{"formula": "YPt₆Zn", "sg": "No. 123", "xc": "DFT (r2SCAN)", "plasma frequency ωp [eV]": 4.62, "root mean square (RMS) electron velocity on the Fermi surface [×10⁵ m/s]": 4.03, "λ × ρ0 [×10⁻¹⁶ Ω m²]": 10.4, "lowest plasma frequency ωp [eV]": 4.23, "ħω_p (max) [eV]": 4.81, "electrical resistivity times electron mean free path (ρ·λ) for transport along the best axis [×10⁻¹⁶ Ω m²]": 9.71}
{"formula": "La₂Pt₄Ga₃Sb", "sg": "No. 115", "xc": "DFT (r2SCAN)", "plasma frequency ωp [eV]": 4.16, "root mean square (RMS) electron velocity on the Fermi surface [×10⁵ m/s]": 5.17, "λ × ρ0 [×10⁻¹⁶ Ω m²]": 15.4, "lowest plasma frequency ωp [eV]": 1.88, "ħω_p (max) [eV]": 4.92, "electrical resistivity times electron mean free path (ρ·λ) for transport along the best axis [×10⁻¹⁶ Ω m²]": 11.1}
{"formula": "Sc₂MgIr₄Al", "sg": "No. 123", "xc": "DFT (r2SCAN)", "plasma frequency ωp [eV]": 5.46, "root mean square (RMS) electron velocity on the Fermi surface [×10⁵ m/s]": 7.33, "λ × ρ0 [×10⁻¹⁶ Ω m²]": 13.0, "lowest plasma frequency ωp [eV]": 5.42, "ħω_p (max) [eV]": 5.54, "electrical resistivity times electron mean free path (ρ·λ) for transport along the best axis [×10⁻¹⁶ Ω m²]": 12.5}
{"formula": "MnFe", "sg": "No. 59", "xc": "DFT (r2SCAN)", "plasma frequency ωp [eV]": 3.70, "root mean square (RMS) electron velocity on the Fermi surface [×10⁵ m/s]": 4.03, "λ × ρ0 [×10⁻¹⁶ Ω m²]": 15.0, "lowest plasma frequency ωp [eV]": 1.74, "ħω_p (max) [eV]": 4.79, "electrical resistivity times electron mean free path (ρ·λ) for transport along the best axis [×10⁻¹⁶ Ω m²]": 8.43}
{"formula": "V3CrMn2", "sg": "P4/mmm", "xc": "DFT (r2SCAN)", "plasma frequency ωp [eV]": 4.34, "root mean square (RMS) electron velocity on the Fermi surface [×10⁵ m/s]": 4.93, "λ × ρ0 [×10⁻¹⁶ Ω m²]": 14.0, "lowest plasma frequency ωp [eV]": 4.14, "ħω_p (max) [eV]": 4.44, "electrical resistivity times electron mean free path (ρ·λ) for transport along the best axis [×10⁻¹⁶ Ω m²]": 13.0}
{"formula": "Zr₄MnRu₃", "sg": "No. 123", "xc": "DFT (r2SCAN)", "plasma frequency ωp [eV]": 3.85, "root mean square (RMS) electron velocity on the Fermi surface [×10⁵ m/s]": 4.47, "λ × ρ0 [×10⁻¹⁶ Ω m²]": 16.0, "lowest plasma frequency ωp [eV]": 3.70, "ħω_p (max) [eV]": 3.92, "electrical resistivity times electron mean free path (ρ·λ) for transport along the best axis [×10⁻¹⁶ Ω m²]": 14.8}
{"formula": "Y₂Ru₃Al", "sg": "No. 166", "xc": "DFT (r2SCAN)", "plasma frequency ωp [eV]": 4.15, "root mean square (RMS) electron velocity on the Fermi surface [×10⁵ m/s]": 4.44, "λ × ρ0 [×10⁻¹⁶ Ω m²]": 13.7, "lowest plasma frequency ωp [eV]": 4.02, "ħω_p (max) [eV]": 4.41, "electrical resistivity times electron mean free path (ρ·λ) for transport along the best axis [×10⁻¹⁶ Ω m²]": 13.5}
{"formula": "La₈Mg₂Zn", "sg": "No. 12", "xc": "DFT (r2SCAN)", "plasma frequency ωp [eV]": 2.42, "root mean square (RMS) electron velocity on the Fermi surface [×10⁵ m/s]": 2.76, "λ × ρ0 [×10⁻¹⁶ Ω m²]": 24.7, "lowest plasma frequency ωp [eV]": 2.14, "ħω_p (max) [eV]": 2.56, "electrical resistivity times electron mean free path (ρ·λ) for transport along the best axis [×10⁻¹⁶ Ω m²]": 21.8}
{"formula": "Ba₅Zn₄In", "sg": "No. 123", "xc": "DFT (r2SCAN)", "plasma frequency ωp [eV]": 4.09, "root mean square (RMS) electron velocity on the Fermi surface [×10⁵ m/s]": 5.75, "λ × ρ0 [×10⁻¹⁶ Ω m²]": 17.6, "lowest plasma frequency ωp [eV]": 3.67, "ħω_p (max) [eV]": 4.28, "electrical resistivity times electron mean free path (ρ·λ) for transport along the best axis [×10⁻¹⁶ Ω m²]": 15.6}
{"formula": "α-manganese arsenide", "sg": "No. 194", "xc": "DFT (r2SCAN)", "plasma frequency ωp [eV]": 5.04, "root mean square (RMS) electron velocity on the Fermi surface [×10⁵ m/s]": 6.56, "λ × ρ0 [×10⁻¹⁶ Ω m²]": 13.5, "lowest plasma frequency ωp [eV]": 4.90, "ħω_p (max) [eV]": 5.31, "electrical resistivity times electron mean free path (ρ·λ) for transport along the best axis [×10⁻¹⁶ Ω m²]": 12.1, "experiment": "plasma energy 3.03 eV (polycrystal, optical measurement)"}
{"formula": "LaRhAg", "sg": "No. 63", "xc": "DFT (r2SCAN)", "plasma frequency ωp [eV]": 3.43, "root mean square (RMS) electron velocity on the Fermi surface [×10⁵ m/s]": 4.45, "λ × ρ0 [×10⁻¹⁶ Ω m²]": 20.2, "lowest plasma frequency ωp [eV]": 2.69, "ħω_p (max) [eV]": 4.24, "electrical resistivity times electron mean free path (ρ·λ) for transport along the best axis [×10⁻¹⁶ Ω m²]": 14.8}
{"formula": "NbVMn₂", "sg": "No. 225", "xc": "DFT (r2SCAN)", "plasma frequency ωp [eV]": 5.32, "root mean square (RMS) electron velocity on the Fermi surface [×10⁵ m/s]": 5.11, "λ × ρ0 [×10⁻¹⁶ Ω m²]": 9.34, "transport spin polarisation [%]": 14}
{"formula": "Ti4PSe5", "sg": "C2/m", "xc": "DFT (r2SCAN)", "plasma frequency ωp [eV]": 2.31, "root mean square (RMS) electron velocity on the Fermi surface [×10⁵ m/s]": 3.02, "λ × ρ0 [×10⁻¹⁶ Ω m²]": 29.9, "lowest plasma frequency ωp [eV]": 1.35, "ħω_p (max) [eV]": 2.96, "electrical resistivity times electron mean free path (ρ·λ) for transport along the best axis [×10⁻¹⁶ Ω m²]": 18.9}
{"formula": "Nb₂V₄Zn₃C₃", "sg": "No. 15", "xc": "DFT (r2SCAN)", "plasma frequency ωp [eV]": 1.73, "root mean square (RMS) electron velocity on the Fermi surface [×10⁵ m/s]": 1.82, "λ × ρ0 [×10⁻¹⁶ Ω m²]": 32.7, "lowest plasma frequency ωp [eV]": 1.65, "ħω_p (max) [eV]": 1.82, "electrical resistivity times electron mean free path (ρ·λ) for transport along the best axis [×10⁻¹⁶ Ω m²]": 31.1}
{"formula": "Hf6CrSi2", "sg": "P-62m", "xc": "DFT (r2SCAN)", "plasma frequency ωp [eV]": 1.81, "root mean square (RMS) electron velocity on the Fermi surface [×10⁵ m/s]": 1.80, "λ × ρ0 [×10⁻¹⁶ Ω m²]": 29.3, "lowest plasma frequency ωp [eV]": 1.57, "ħω_p (max) [eV]": 2.22, "electrical resistivity times electron mean free path (ρ·λ) for transport along the best axis [×10⁻¹⁶ Ω m²]": 21.1}
{"formula": "CaAu₂Sn", "sg": "No. 194", "xc": "DFT (r2SCAN)", "plasma frequency ωp [eV]": 5.27, "root mean square (RMS) electron velocity on the Fermi surface [×10⁵ m/s]": 7.17, "λ × ρ0 [×10⁻¹⁶ Ω m²]": 13.6, "lowest plasma frequency ωp [eV]": 4.32, "ħω_p (max) [eV]": 5.69, "electrical resistivity times electron mean free path (ρ·λ) for transport along the best axis [×10⁻¹⁶ Ω m²]": 12.6}